First-principles data

HSEsol run on LaYAl2O6 (space group P4/mmm, No. 123) finished: calculated minimum direct band gap = 4.636 eV
GFN1-xTB (tight binding) run on Ti4CN3 (space group P4/mmm, No. 123), uniaxial [001] strain of -1% finished: strain energy = 0.793 meV/atom, uniaxial normal stress (compression negative) = -3.122 GPa
PBEsol run on TaW3 (space group Cmmm, No. 65) finished: lattice constant a = 3.179 Å, lattice constant b = 4.510 Å, unit cell dimension c = 8.992 Å, density ρ = 18.87 g/cm^3, average nearest-neighbor distance = 2.728 Å
CHGNet 0.3.0 (machine-learned potential) run on La2Au2SnAs (space group P-6m2, No. 187), -3% equibiaxial strain in (0001) finished: mean atomic volume = 25.3 Å³/atom
MACE-MPA-0 (machine-learned potential) run on Co3S4 (space group Fd-3m), +0.75% uniaxial strain along [001] finished: mean atomic volume = 14.3 Å³/atom; vs measured: unstrained Co3S4 (Fd-3m): volume = 14.91 Å³/atom (diffraction)
GLLB-SC run on Ta2O5 (space group Cmmm), -0.8% uniaxial strain along [100] finished: m_h* (harmonic average over directions) = 2.367 mₑ
PBEsol run on CsKBrI (space group P4mm, No. 99) finished: heat of formation = -1.74 eV/atom
PET-OMat-S (machine-learned potential) run on MnCoB2 (space group Amm2) finished: K_0 = 246 GPa
PBEsol run on SnSe2O6 (space group Pa-3, No. 205), +1.5% [001] uniaxial strain, lateral dimensions fixed finished: calculated band-gap energy = 2.83 eV
PBEsol run on Pb3ZrTi2O9 (space group Pmm2, No. 25), +2% equibiaxial strain in (001) (remark: doubtful) finished: electron band mass = 1.08 mₑ
PBE run on B2 RuAl (space group Pm-3m), +1.2% biaxial strain in the (001) plane finished: lowest ω_opt(Γ) (< 0 if imaginary) = 300.2 cm⁻¹
PBE run on Ni2AuIn3 (space group Cccm, No. 66), external pressure of 5 GPa finished: mean atomic volume = 18.8 Å³/atom
HSE06+D3(BJ) run on ordered Hg0.5Zn0.5Se (space group P3m1, No. 156), uniaxial [0001] strain of +2% finished: calculated minimum direct band gap = 0.712 eV
r²SCAN+SOC run on HgZn3SeTe3 (space group P3m1, No. 156), external pressure of 3 GPa finished: calculated minimum direct band gap = 0.165 eV
r²SCAN+rVV10 run on hexagonal WSi2, -2% equibiaxial strain in (11-20) finished: strain energy = 19.97 meV/atom, mean in-plane stress σ_∥ (positive = tensile) = -12.49 GPa
PBE run on K2Ag2SeTe (space group P4mm, No. 99), uniaxial [001] strain of +1.6% finished: strain energy = 0.601 meV/atom, uniaxial normal stress (compression negative) = 0.386 GPa